When RbZn3Sb3 in Fmmm is calculated with r²SCAN, the volume is 31 Å³/atom.

We ran r2SCAN+U on MnWO4 in I41md and found that its volume is 12 Å³/atom. In the lab, MnWO4 (P2/c) shows a volume of 11.58 Å³/atom (diffraction).

When La2I2Br in C2/m is calculated with r2SCAN+D4, the volume is 38 Å³/atom.

We ran r²SCAN on Co2GaAl intermetallic in P4/mmm and found that its volume is 11 Å³/atom.

We ran r²SCAN on the europium lead tin oxide Eu6PbSnO2 in P4/mmm and found that its volume is 25 Å³/atom.

We ran r2SCAN+U on the lithium silver vanadium chloride LiAgV2Cl6 in R3 and found that its volume is 21 Å³/atom.

When Li2Mn2PN in P4mm is calculated with r2SCAN+rVV10, the volume is 13 Å³/atom.

When the cesium lithium mercury bromide CsLiHg2Br6 in P-1 is calculated with r2SCAN+rVV10, the volume is 30 Å³/atom.

We ran r²SCAN on the lithium copper arsenide Li2CuAs in P63/mmc and found that its volume is 15 Å³/atom.

We ran r2SCAN+U on the lithium silver iron chloride Li2AgFeCl6 in R-3 and found that its volume is 21 Å³/atom.

When the sodium lithium beryllium arsenide Na2LiBe3As3 in P-6m2 is calculated with r2SCAN+rVV10, the volume is 18 Å³/atom.

When the potassium silver oxide K4Ag3O4 in C2/m is calculated with r²SCAN, the volume is 20 Å³/atom.

When Ti2MoCu in P4/mmm is calculated with GGA-PBE, the volume is 15 Å³/atom.

We ran GGA-PBE on the yttrium copper zinc phosphide YCuZnP2 in P3m1 and found that its volume is 18 Å³/atom.

We ran r²SCAN on CrRh intermetallic in P63/mmc and found that its volume is 14 Å³/atom.

We ran r²SCAN on the yttrium cobalt germanide YCo2Ge2 in I4/mmm and found that its volume is 16 Å³/atom.